First-principles data

Task: estimate the DFT-LDA result for SiO2 (silica) [Ibam].
Answer: V/N 13 Å3/atom
Experimentally, SiO2 (P3221) has a volume of 12.54 Å³/atom (diffraction).

Q: What does r2SCAN meta-GGA give for HfZrTi2As2 [I4mm] (at 10 gigapascals) (remark: without LO-TO splitting)?
A: The highest Γ-point phonon frequency is 388 1/cm.

Q: What does r2SCAN meta-GGA give for Ag10InSn [C2/m] (+1.5% (001) biaxial strain)?
A: The cell parameter a is 8.622 Å, the b is 8.606 Å, the lattice parameter c is 6.270 Å, the volumetric mass density is 9.973 g/cm³, the mean NN distance is 2.889 Å and the minimum distance from Sn to its nearest neighbors is 2.926 Å.

Task: estimate the HSE06 hybrid DFT result for SrCu2Te2 [I4/mmm] (+2.4% strain applied along the [100] axis).
Answer: V/N 25 Å3/atom

Task: estimate the DFT (PBEsol) result for Be2ZnHgS4 [P-42m] (+1% (001) biaxial strain).
Answer: εs 10

Task: estimate the HISS result for Rh3NiGa2 [P-3m1].
Answer: transverse acoustic velocity vT in polycrystalline form 3.187 km/s and θD^el 448.5 K

Task: estimate the r2SCAN meta-GGA result for HfTiSe6 [Pm].
Answer: calculated Eg^dir 0.561 eV

Task: estimate the r2SCAN+rVV10 result for SnFBr [C2/m] (at 4 gigapascals).
Answer: V/N 20 Å3/atom

Q: What does DFT-LDA give for Ti2Nb2VN5 [P3m1]?
A: The near-Fermi-level density of states (DOS, window half-width ≈ 0.2 eV) is 0.514 states/eV per atom.

Q: What does r2SCAN meta-GGA give for Pt5Mg [P4/mmm] (constrained to the Pt5Ag lattice)?
A: The mean NN distance is 2.781 Å and the average of the 12 shortest interatomic distances from the Mg site is 2.783 Å.

Q: What does r2SCAN meta-GGA give for MgMnSe2 [Cm] (remark: not the ground state; without LO-TO splitting)?
A: The highest Γ-point phonon frequency is 294 1/cm.

Task: estimate the DFT (PBEsol) result for CsBrI2 [R-3m].
Answer: electron effective mass m* 0.62 mₑ

Q: What does RPA@r2SCAN give for HfAlC2 [P4/mmm]?
A: The E_f is -0.1 eV atom⁻¹.

Task: estimate the DFT-LDA result for tetragonal CHN [I4mm] (remark: without LO-TO splitting).
Answer: highest Γ-point phonon frequency 2851 1/cm

Task: estimate the DFT (PBEsol) result for Sr2PdAg [R3m] (remark: without LO-TO splitting).
Answer: highest Γ-point phonon frequency 183 1/cm

Q: What does DFT (PBEsol) give for α-tungsten trioxide [P4/ncc] (+3% strain applied along the [110] axis)?
A: The softest optical mode frequency at q = 0 (negative if unstable) is -270.6 1/cm.

Q: What does r2SCAN meta-GGA give for NaMnSb [P4/nmm] (-1% uniaxial strain along [100])?
A: The V/N is 26 Å3/atom.

Q: What does LDA (VWN) give for HfPtSe3Te [P3m1]?
A: The near-Fermi-level density of states (DOS, window half-width ≈ 0.2 eV) is 0.157 states/eV per atom.

Q: What does PBE0 give for Cu2CdSiO4 [C2/m]?
A: The calculated Eg^dir is 3.466 eV, the Voigt–Reuss–Hill shear modulus is 51.22 GPa, the Hill Young's modulus EH is 138.0 GPa, the Hill-averaged Poisson ratio is 0.347, the longitudinal sound speed in the polycrystalline material is 6.077 km/s and the transverse acoustic velocity vT in polycrystalline form is 2.943 km/s.

Task: estimate the r2SCAN meta-GGA result for Al3GaSi2O10 [Pnn2].
Answer: V/N 11 Å3/atom

Q: What does HSE06 hybrid DFT give for Sr3In2O6 [I4/mmm]?
A: The E_f is -2.3 eV atom⁻¹.

Q: What does PBEsol+DMFT give for A15 iron?
A: The largest long-lived d-shell local moment in the paramagnetic state is 1.861 μB, the largest instantaneous d-electron local moment is 2.412 μB and the ratio of the quasiparticle effective mass to the band mass is 4.580.

Task: estimate the PBEsol+SOC result for Pd2PtAl [P4/mmm].
Answer: near-Fermi-level density of states (DOS, window half-width ≈ 0.2 eV) 0.584 states/eV per atom and mean Fermi velocity ⟨vF⟩ 5.081 10⁵ m/s

Task: estimate the r2SCAN meta-GGA result for Ag2CdSiSe3Te [Cm] (-3% biaxial strain in the (100) plane).
Answer: calculated Eg^dir 0.757 eV